First-principles data

compound & space group & case & method & remark & calculated band gap [eV] & lab value \\
\hline
trigonal Cu₂GaScO₄ & P3̄m1 & - & GGA-PBE & - & 0.91 & - \\
hexagonal ScNbN₂I₂ & P6̄m2 & - & GGA-PBE & - & 0.00 & - \\
rhombohedral KAsF₆ & - & +3% uniaxial deformation along [112̄0] & GW (G0W0@PBE) & - & 9.75 & - \\
rhombohedral ordered Mg₀.₅Zn₀.₅O & R3̄m & +2.4% uniaxial deformation along [0001] & r²SCAN & - & 2.94 & Mg0.5Zn0.5O (alloy, P63mc): band gap 4.5 eV (film) \\
WC-type MoC & - & +0.5% uniaxial deformation along [0001] & LDA & - & 0.00 & unstrained MoC (phase not stated): band gap 0 eV (a metal, no gap) \\
antifluorite Rb₂Se & Fm3̄m & at 2 gigapascals & GGA-PBE & - & 2.00 & - \\
ScTaO4 & P-4m2 & at 2 GPa & LDA & - & 2.41 & - \\
MoSTe & P-3m1 & -1.5% biaxial strain in the (0001) plane & HSE & - & 0.39 & - \\
trigonal YGdO₃ & P3m1 & +2% uniaxial deformation along [11̄00] & HSE & doubtful: the k-points may have missed a band edge, or a crossing of bands & 5.76 & - \\
orthorhombic Ga₄AlAs₄Sb & Imm2 & -1.2% uniaxial deformation along [001] & GGA-PBE & - & 0.15 & - \\
InS & P-6m2 & +1.5% biaxial strain in the (0001) plane & B3PW91 & - & 1.58 & unstrained InS (Pnnm): band gap 1.9 eV (single crystal, 300 K, optical measurements) \\
SnCdO2 & Pm & on the lattice of SnZnO2 & RPBE & - & 0.00 & - \\
trigonal Sn₃S₂Se₄ & P3m1 & - & HSE & - & 1.23 & - \\
orthorhombic Pb₂FeNbO₆ & Pmm2 & lattice parameters set to Ba₂FeNbO₆ values & WC & - & 0.00 & unstrained PbFe0.5Nb0.5O3 (perovskite, Cm): band gap 2.67 eV (ceramic) \\
trigonal ordered W₀.₅Mo₀.₅N & P3̄m1 & +2.25% [0001]/[11̄00] shear strain & GGA-PBEsol & - & 0.00 & - \\
cubic YAg₃C & Pm3̄m & lattice parameters set to ScAg₃C values & LDA & - & 0.00 & - \\
monoclinic GeSi₂N₄ & Cc & uniaxial strain ∥ [010]: -2.4%, transverse dimensions constant & PBE+D3(BJ) & - & 3.49 & - \\
14H-SiC & - & (0001) plane strained biaxially by +3% & PBE0@PBE & - & 3.20 & unstrained SiC (hexagonal, P63mc): band gap 3.26 eV \\
tetragonal MnPdNi₂ & I4/mmm & - & GGA-PBE & - & 0.00 & - \\
rhombohedral Ba₂PCl & R3̄m & -0.8% uniaxial deformation along [112̄0] & HSE06@PBE & - & 1.78 & - \\
tetragonal Hf₂IrNi & P4/mmm & - & LDA & - & 0.00 & - \\
Sr2TaTiO6 & Fm-3m & - & GGA-PBE & - & 0.00 & - \\
cubic Mg₂Si & Fm3̄m & - & r²SCAN & - & 0.45 & band gap 0.71 eV (polycrystal) \\
orthorhombic SnPbGeSi & Pmm2 & (001) plane strained biaxially by +3% & GGA-PBEsol & - & 0.00 & - \\
orthorhombic Ga₂HfZrP₄F₂ & Imm2 & at 4 gigapascals & r²SCAN & doubtful: so small a gap may close between the k-points & 0.10 & - \\
zeta′-Ag₂Ga & - & (0001) in-plane biaxial strain of +1%, no out-of-plane cell relaxation & GGA-PBE & - & 0.00 & - \\
orthorhombic ordered Sn₀.₂₅Ge₀.₇₅S & Cmmm & - & GGA-PBEsol & - & 0.00 & Sn0.25Ge0.75S (Pnma): band gap 1.4 eV (nanostructure, diffuse reflectance) \\
HfTiO4 & Pmn21 & at 20 GPa & r²SCAN & - & 2.99 & HfTiO4 (orthorhombic, Pbcn): optical gap 3.42 eV (film, annealed, indirect allowed transition, XPS Hf:Ti 0.38:0.62, optical absorption) \\
Ag2Nb8O21 & C2/m & - & HSE06@PBE & - & 3.73 & - \\
monoclinic LaScBr₄Cl₂ & Pm & -1.5% uniaxial deformation along [001] & r²SCAN & doubtful: the cell may not be fully relaxed & 2.75 & - \\
hexagonal ZnTe & P6₃mc & - & GGA-PBE & - & 1.02 & ZnTe (P63mc): band gap 2.3 eV (nanostructure, micro-photoluminescence of single nanowires at room temperature) \\
cubic MgCr₄O₈ & F4̄3m & (001) plane strained biaxially by +0.5% & GGA-PBE & - & 0.00 & - \\